Task: estimate the DFT (PBE) result for ordered Mg0.6Zn0.4O (I4/mmm, No. 139).
Answer: effective mass of electrons 0.25 m₀

Q: What does WC give for ordered Zr0.5Ti0.5Si (P21/m, No. 11) (+3% (100) biaxial strain)?
A: The D(E) averaged from about 0.2 eV below to about 0.2 eV above E_F is 0.297 states/eV per atom.

Task: estimate the DFT (PBEsol) result for AsTaO4 (Cmmm) (on the lattice of SbTaO4).
Answer: mean nearest-neighbor separation 2.058 Å and average distance from the As site to its 6 nearest neighbors 2.225 Å

Task: estimate the DFT (PBE) result for Rh3Ni2Al2P (Pbam, No. 55).
Answer: maximum atom-resolved spin moment 0.000 μB

Q: What does PBE+U give for NbFeSb half-Heusler?
A: The minimum optical phonon frequency ω_min at the Γ point (imaginary modes negative) is 197.0 cm-1.

Q: What does MACE-MPA-0 (machine-learned potential) give for ordered HgS0.8Se0.2 (R3m, No. 160)?
A: The minimum optical phonon frequency ω_min at the Γ point (imaginary modes negative) is 17.63 cm-1.

Task: estimate the DFT (PBE) result for a sheet of SnSe (remark: doubtful: the k-points may have missed a band edge, or a crossing of bands).
Answer: IP 4.12 eV

Q: What does RPBE give for PdSb (F-43m, No. 216)?
A: The ΔH_f is -0.05 eV/atom.

Q: What does DFT (PBE) give for ordered CuSe0.25Te0.75 (P-6m2, No. 187)?
A: The calculated energy gap is 0.00 eV.

Task: estimate the LAK result for Nb5N6 (P63/mcm, No. 193) (remark: doubtful).
Answer: D(E) averaged from about 0.4 eV below to about 0.4 eV above E_F 0.277 states/eV per atom

Task: estimate the DFT (PBEsol) result for a sheet of MnZrPTe2.
Answer: D(E) averaged from about 0.2 eV below to about 0.2 eV above E_F 0.506 states/eV per atom, spin polarization around the Fermi energy -67.87 % and maximum atom-resolved spin moment 1.773 μB

Task: estimate the optB88-vdW result for AlBP2 (C2/m, No. 12) (external pressure of 2 GPa).
Answer: D(E) averaged from about 0.2 eV below to about 0.2 eV above E_F 0.263 states/eV per atom

Q: What does PET-MAD-S 1.6 (machine-learned potential) give for PbZnSeTe (P3m1, No. 156)?
A: The C11 is 50.94 GPa, the C12 is 23.66 GPa, the C13 is 21.04 GPa, the C33 is 25.33 GPa and the C44 is -12.08 GPa.

Task: estimate the DFT-LDA result for Ni2Cu5 (R-3m, No. 166) (+2.4% (0001) biaxial strain).
Answer: unit cell dimension a 2.523 Å, unit-cell edge length c 41.72 Å, density ρ 9.426 g/cm^3, mean nearest-neighbor separation 2.452 Å, shortest Cu–neighbor distance in the first coordination shell 2.446 Å and distance from Cu to its farthest first-shell neighbor 2.523 Å

Task: estimate the DFT (PBE) result for BaSrZrTiO6 (Pmm2, No. 25) (uniaxially strained by +1.5% along [001]).
Answer: distance from Ba to its farthest first-shell neighbor 3.074 Å and average lateral strain -0.309 %

Q: What does PET-OMAD-S (machine-learned potential) give for In2Ga2SeTe3 (Fmm2, No. 42) (+1.2% (001) biaxial strain)?
A: The cell volume per atom is 28.0 Å^3/atom.

Task: estimate the rigid-ion Morse (force field) result for SrTiO3 (P4mm) (+0.8% biaxial strain in the (001) plane).
Answer: minimum optical phonon frequency ω_min at the Γ point (imaginary modes negative) 165.5 cm-1

Q: What does DFT (PBEsol) give for MgHgZnTe3 (P3m1, No. 156) (P3m1 atomic arrangement with 33% mixed pairs)?
A: The calculated energy gap is 0.34 eV.

Q: What does DFT (PBE) give for La2GaAl2As (Imm2, No. 44) (+0.8% (001) biaxial strain)?
A: The ΔE vs. the undeformed cell is 1.142 meV atom⁻¹ and the average of the two in-plane principal stresses (tension taken as positive) is 0.870 GPa.

Q: What does DFT (PBEsol) give for Cs2SeBr6 (Fm-3m, No. 225) (+0.5% (001) biaxial strain)?
A: The minimum optical phonon frequency ω_min at the Γ point (imaginary modes negative) is 36.54 cm-1, the average electronic part of the relative permittivity is 4.462, the orientationally averaged refractive index in the long-wavelength limit is 2.112 and the birefringence (n_e − n_o) is 0.003.

Task: estimate the MACE-MPA-0 (machine-learned potential) result for RhPtO4 (Cmmm, No. 65) (remark: without LO-TO splitting).
Answer: highest Γ-point phonon frequency 622 cm-1

Task: estimate the DFT (PBEsol) result for FeGa3 (P42/mnm, No. 136) (+2.4% (001) biaxial strain).
Answer: ΔE vs. the undeformed cell 10.36 meV atom⁻¹ and average of the two in-plane principal stresses (tension taken as positive) 4.333 GPa

Q: What does DFT (PBE) give for NiFe (P4/nmm, No. 129) (-2% (110) biaxial strain)?
A: The magnetic moment is 1.60 Bohr magnetons per atom.
When unstrained NiFe (alloy, Fm-3m) is measured, the saturation moment per atom is 1.64 μB (magnetic induction).

Q: What does DFT (PBEsol) give for Rb4TiPtBr12 (P-3m1, No. 164) (-1.6% (0001) biaxial strain)?
A: The cell volume per atom is 31.2 Å^3/atom.

Q: What does hybrid DFT (HSE06) give for a 2D sheet of ordered SnS1.5Se0.5 (remark: doubtful)?
A: The IP is 7.04 eV.

Task: estimate the MACE-MPA-0 (machine-learned potential) result for AlBiO2Te (I4mm, No. 107).
Answer: cell volume per atom 18.7 Å^3/atom

Task: estimate the DFT (r2SCAN) result for alpha2-Ti3Al (ε_biax = -2.25% in the (0001) plane, all other strains zero).
Answer: minimum optical phonon frequency ω_min at the Γ point (imaginary modes negative) 159.5 cm-1

Q: What does SCAN give for HfSiO4 (Cmmm, No. 65) (+4.5% [010]/[100] shear strain)?
A: The effective mass of electrons is 0.57 m₀.

Q: What does DFT (r2SCAN) give for Cs3Bi (Fm-3m, No. 225)?
A: The G_H is 4.78 GPa, the Young's modulus (Voigt–Reuss–Hill average) is 12.42 GPa, the C11 is 12.37 GPa, the C12 is 9.38 GPa and the C44 is 9.85 GPa.

Task: estimate the WC result for 14H-SiC (P3m1, No. 156).
Answer: calculated E_g^dir 2.820 eV
As measured, SiC (3C, F-43m) has a smallest direct gap of 6.0 eV (298 K).

Task: estimate the DFT (PBEsol) result for a 2D sheet of TiPTe3.
Answer: mean nearest-neighbor separation 2.509 Å, thickness between the outermost atoms 3.521 Å, unit cell dimension a 6.740 Å and Te-site bond distance averaged over the first neighbor shell 2.513 Å

Q: What does SevenNet-l3i5 (machine-learned potential) give for ordered Ge0.8Si0.2 (Imma, No. 74) (-3% (010) biaxial strain)?
A: The ΔE vs. the undeformed cell is 16.41 meV atom⁻¹ and the average of the two in-plane principal stresses (tension taken as positive) is -3.852 GPa.